L12 MnPd3 in Pm-3m; r2SCAN; density: 10.46 g/cm³; mean distance to the nearest neighbour: 2.759 Å; lattice constant a: 3.902 Å; mean distance from the Pd site to its 12 nearest neighbours: 2.759 Å
Ni8N in Fm-3m; r2SCAN; density: 8.795 g/cm³; mean distance to the nearest neighbour: 1.994 Å; lattice constant a: 7.148 Å; mean distance from the Ni site to its first shell of neighbours: 2.390 Å; vs experiment: Ni8N (Fm-3m): a = 7.25 Å (film, electron diffraction)
NbTiN in P31m; r2SCAN; density: 6.694 g/cm³; mean distance to the nearest neighbour: 2.110 Å; lattice constant a: 5.238 Å; lattice constant c: 4.847 Å; mean distance from the Ti site to its 3 nearest neighbours: 2.081 Å
orthorhombic RbAu$_2$PTe$_4$ in I222, orthorhombic; HSE06; density: 5.766 g/cm³; mean distance to the nearest neighbour: 2.679 Å; lattice constant a: 6.926 Å; lattice constant b: 8.934 Å; lattice constant c: 9.502 Å; mean distance from the Te site to its 2 nearest neighbours: 2.533 Å
cubic HgInCl in F$\bar{4}$3m, cubic; HSE06; density: 5.725 g/cm³; mean distance to the nearest neighbour: 3.209 Å; lattice constant a: 7.411 Å; mean distance from the Cl site to its 4 nearest neighbours: 3.209 Å
tetragonal ordered LaSc$_{0.5}$In$_{0.5}$N$_2$ in P4/mmm, tetragonal; r2SCAN; density: 6.507 g/cm³; mean distance to the nearest neighbour: 2.481 Å; lattice constant a: 5.038 Å; lattice constant c: 4.963 Å; mean distance from the La site to its 6 nearest neighbours: 2.506 Å
monoclinic Mg$_2$MnI$_6$ in C2/m, monoclinic; r2SCAN+rVV10; density: 4.683 g/cm³; mean distance to the nearest neighbour: 2.911 Å; lattice constant a: 18.23 Å; lattice constant b: 4.142 Å; lattice constant c: 8.381 Å; β of the conventional cell: 104.2 °
orthorhombic Ca$_2$SnS$_3$ in Immm, orthorhombic; r2SCAN; density: 3.431 g/cm³; mean distance to the nearest neighbour: 2.852 Å; lattice constant a: 4.058 Å; lattice constant b: 5.738 Å; lattice constant c: 12.26 Å; mean distance from the Ca site to its 6 nearest neighbours: 2.861 Å
cubic Ca$_2$PdAu in Fm$\bar{3}$m, cubic, +1% biaxial strain in the (110) plane; r2SCAN; density: 6.991 g/cm³; mean distance to the nearest neighbour: 3.072 Å; shortest distance from Ca to its first shell of neighbours: 3.071 Å; longest distance from Ca to its first shell of neighbours: 3.115 Å; strain normal to the (110) plane: -0.898 %
ZrSnS4 in I-4; r2SCAN; density: 3.140 g/cm³; mean distance to the nearest neighbour: 2.408 Å; lattice constant a: 5.851 Å; lattice constant c: 10.45 Å; mean distance from the Zr site to its 4 nearest neighbours: 2.424 Å
ceria (CeO$_2$) in Fm$\bar{3}$m, cubic, +1.5% uniaxial strain along [001]; r2SCAN; density: 7.062 g/cm³; mean distance to the nearest neighbour: 2.360 Å; shortest distance from Ce to its first shell of neighbours: 2.360 Å; longest distance from Ce to its first shell of neighbours: 2.360 Å; mean transverse strain: -0.333 %; vs experiment: unstrained CeO2 (cubic, Fm-3m): density 7.28 g/cm³ (theoretical density)
rhombohedral SrCaNCl in R3m, rhombohedral; r2SCAN; density: 3.517 g/cm³; mean distance to the nearest neighbour: 2.627 Å; lattice constant a: 3.763 Å; lattice constant c: 20.46 Å; shortest distance from Ca to another atom: 2.481 Å